Calculated properties

- ZrSe2I2 (space group #2): rev-vdW-DF2 cell volume per atom 31.9 Å³ per atom
- Nb6Mo6Pb2SiGe (space group #146): PBEsol enthalpy of formation -0.09 eV atom⁻¹
- Ca3N2 (space group P-3m1): PET-MAD-S 1.6 (machine-learned potential) cell volume per atom 17.3 Å³ per atom
- MnB4 (space group #58): PBEsol polycrystalline P-wave velocity 11.64 km s⁻¹, speed of sound (shear waves, polycrystal) 7.398 km s⁻¹, elastic Debye temperature θD 1260 K; vs measured: MnB4 (monoclinic, P21/c): Debye temperature 1095 K (calorimetric, thermal-relaxation calorimetry)
- Y2RuCo (space group #225), (110) facet, thickness t = 7.1 Å: PBEsol+DMFT largest long-lived d-shell local moment in the paramagnetic state 0.922 Bohr magnetons, largest instantaneous d-shell magnetic moment 1.575 Bohr magnetons, effective mass enhancement 2.033
- KZnSb (space group #187), neutral vacant K site (VK), 24-atom supercell: r2SCAN average outward displacement of the defect's nearest neighbors -0.014 Å, maximum displacement of a host atom from its unrelaxed position 0.063 Å
- Al2WO6 (space group P-31m), neutral Al vacancy, 27-atom cell, from the pure elements: TM defect formation energy 11.36 eV
- Cr2Al (space group P-3m1), (10-10) surface, 14.1 Å film: HSE06 work function φ 3.92 eV